crystal  space group  theory  volume [Å³/atom]  experiment
12R-Cs2NaCrF6  -  r2SCAN+U  17.0  volume 16.88 Å³/atom (diffraction)
Na4RuH6  R-3c  r2SCAN  12.1  -
Cd2TeSe  P-4m2  r2SCAN+rVV10  31.4  -
pyrochlore erbium ruthenate  -  r2SCAN  11.6  volume 11.73 Å³/atom (diffraction)
BaBiF5  C2/c  r2SCAN  15.9  -
matteuccite (NaHSO4·H2O)  -  r2SCAN  10.6  volume 10.83 Å³/atom (diffraction)
Cu2Cr3SnS8  R-3m  r2SCAN  18.0  -
NaZnAs  P4/nmm  r2SCAN  20.2  -
ZnGaAsS  R3m  r2SCAN  21.3  -
chopinite magnesium orthophosphate  P21/c  r2SCAN  11.0  volume 12.18 Å³/atom (diffraction)
Nb3S2  I4/mmm  r2SCAN+rVV10  17.2  -
Cs3Tl2Cl9 (cesium enneachlorodithallate(III))  R-3c  r2SCAN+rVV10  30.3  volume 30.91 Å³/atom (diffraction)
Ca4GdO(BO3)3 (calcium gadolinium oxoborate)  Cm  r2SCAN  12.5  volume 12.49 Å³/atom (diffraction)
Sc2S3  C2/m  r2SCAN  21.3  -
ordered Hg0.4Cd0.6Se0.2S0.8  I-4m2  r2SCAN+rVV10  25.9  -
SmMoO4F  P21/c  r2SCAN  14.7  -